First-principles data

DFT (LDA) gives AuNi$_{5}$Zn$_{6}$ in Pmmm (+1% biaxial strain parallel to (100)) a volume of 11.7 Å³/atom.
PET-MAD-S 1.6 (machine-learned potential) predicts that ZrTiH2 in Pm (+0.75% biaxial strain in the (001) plane) has a volume of 11.6 Å³/atom.
DFT-PBEsol predicts that Al$_{2}$GaIn$_{2}$N$_{8}$Y$_{3}$ in Cm ([100] axis strained uniaxially by -2.4%) has a volume of 11.7 Å³/atom.
DFT-PBE gives CdMgO$_{3}$Zn in Imm2 a volume of 13.7 Å³/atom.
DFT (r2SCAN) gives Hf$_{2}$N$_{5}$Ti$_{2}$V in C2/m (-1% biaxial strain parallel to (001)) a volume of 10.2 Å³/atom.
PET-OMat-S+D3(BJ) (machine-learned potential) gives As$_{2}$In$_{3}$Sb in P1 (+0.75% biaxial strain parallel to (010)) a volume of 30.9 Å³/atom.
DFT-PBEsol predicts that HfO$_{8}$Zr$_{3}$ in Amm2 (+0.5% biaxial strain parallel to (010)) has a volume of 11.1 Å³/atom.
AM05 predicts that L12 FePt3 in Pm-3m (remark: not the ground state) has a volume of 14.2 Å³/atom. In experiments on it, the volume is 14.42 Å³/atom (diffraction).
DFT-PBEsol gives In$_{4}$Ni in Ccce (+1% biaxial strain parallel to (001)) a volume of 22.4 Å³/atom.
CHGNet 0.3.0 (machine-learned potential) gives Cd$_{2}$HgMg$_{2}$Te$_{6}$Zn in C2 (-1% biaxial strain parallel to (100)) a volume of 34.4 Å³/atom.
PET-OMAD-S (machine-learned potential) gives BrClNa$_{2}$ in Amm2 a volume of 25.8 Å³/atom.
rigid-ion Morse (force field) predicts that O$_{9}$Sn$_{2}$Sr$_{3}$Zr in Cmmm (+1% biaxial strain parallel to (010)) has a volume of 14.0 Å³/atom.
PET-OMAD-S (machine-learned potential) predicts that B1 HNa (-1.5% biaxial strain parallel to (001)) has a volume of 13.4 Å³/atom. Measurements on unstrained HNa (Fm-3m) find a volume of 14.53 Å³/atom (diffraction).
AM05 gives wurtzite CdSe a volume of 28.6 Å³/atom. When it is measured, the volume is 28.05 Å³/atom (diffraction).
DFT (r2SCAN) gives Ge$_{2}$PbSi in P3m1 ([0001] axis strained uniaxially by -0.75%) a volume of 26.1 Å³/atom.
PET-MAD-S 1.6+D3(BJ) (machine-learned potential) predicts that In$_{2}$SSe in P$\bar{6}$m2 (under an applied pressure of 0.5 GPa) has a volume of 27.3 Å³/atom.
DFT-PBEsol predicts that Fe$_{2}$Ni$_{3}$Pt$_{3}$ in P$\bar{4}$m2 (-3% biaxial strain parallel to (001)) has a volume of 12.2 Å³/atom.
SevenNet-l3i5 (machine-learned potential) gives AgAsCa in P6$_{3}$/mmc a volume of 22.9 Å³/atom. In experiments on AgAsCa (P-62m), the volume is 21.32 Å³/atom (diffraction).
PET-MAD-S 1.6 (machine-learned potential) predicts that HfZrN2 in C2/m (+1.5% uniaxial strain along [001]) has a volume of 11.9 Å³/atom.
DFT-PBE predicts that ScAl3O6 in Pm has a volume of 10.7 Å³/atom.
DFT-PBE gives AlCe$_{3}$ in P6$_{3}$/mmc a volume of 25.8 Å³/atom. In the lab, it shows a volume of 29.27 Å³/atom (diffraction).
DFT-PBEsol gives MgO$_{2}$Zn in P3m1 ([0001] axis strained uniaxially by -1%) a volume of 11.8 Å³/atom.
MACE-MPA-0 (machine-learned potential) predicts that ScCuOS in Pmm2 has a volume of 14.7 Å³/atom.
SevenNet-l3i5 (machine-learned potential) gives kyanite (Al$_{2}$O$_{5}$Si) a volume of 9.5 Å³/atom. Experiment gives it a volume of 9.13 Å³/atom (diffraction).